Calculated properties

formula; symmetry; system; expt.; theory; computed VBM–CBM gap [eV]
AlO6Pb2Ta; Fm-3m; (001) in-plane biaxial strain of -3%, no out-of-plane cell relaxation; -; HSE; 3.6
AlGa2N3; Imm2; -; AlGa2N3 (alloy, P63mc): band gap = 4.09 eV (film, photoluminescence peak); LDA; 2.7
GeTiZr; P-62m; -; -; TPSS; 0.0
CsF6LiPt; P312; -; -; r²SCAN; 3.3
zircon-type O4ScV; I4_1/amd; -; optical gap = 3.49 eV (77 K, lowest band of the luminescence excitation spectrum); HSEsol; 4.1
wolframite-type MgO4W; -; +3.38% [100]/[010] shear strain; unstrained MgO4W (wolframite, P2/c): band gap = 4.06 eV (direct, optical absorption); r²SCAN; 3.8
CaScAg2Pb2; P-3m1; -; -; HSE; 0.0
O6Ra2SnZr; Fm-3m; biaxially strained by +2% in the (001) plane; -; GGA-PBEsol; 3.5
RuTa5; Cmmm; -; -; MS-PBEl; 0.0
Hf2Sn2PtS10; P-3m1; -; -; HSE; 1.5
ordered W0.8Mo0.2C; P-6m2; -; -; HSE; 0.0
ordered AlP0.75As0.25; R3m; at p = 4 GPa; -; DD-RSH-CAM; 2.1
Mg2Se2TeZn; I-4m2; -; -; HSE; 2.5
BiSSbTe2; Cm; uniaxially strained by -2% along [010]; -; LDA; 0.5
ordered Sn0.9Si0.1; R3m; biaxially strained by +3% in the (0001) plane; -; GGA-PBEsol; 0.0
Ni2Sc3Zn; P4/mmm; in the unit cell of Sc3Pd2Zn; -; TM; 0.0
GeSi2VW2; Cmmm; -; -; LDA; 0.0
Ruddlesden–Popper Sr3Ti2O7; I4/mmm; -; band gap = 3.2 eV (layered perovskite); revM06; 5.5
As2BaIr; R-3m; -; -; optB88-vdW; 0.0
zincblende BeSe; -; biaxially strained by +2.4% in the (111) plane; unstrained BeSe (F-43m): band gap = 4.0 eV; CAM-B3LYP; 6.4
HfPt2S10Ta2; C2/m; biaxially strained by -1.5% in the (100) plane; -; HSE06+D3(BJ); 0.0
hcp Au; P6_3/mmc; uniaxially strained by +1% along [11-20]; unstrained Au (Fm-3m): band gap = 0 eV (a metal, no gap); GGA-PBEsol; 0.0
zincblende BeS; F-43m; +2% strain along the [001] axis, no transverse cell relaxation; unstrained BeS (F-43m): band gap = 5.5 eV; M06-SX; 4.1
Ba; Im-3m; -; band gap = 0 eV (a metal, no gap); mBEEF; 0.0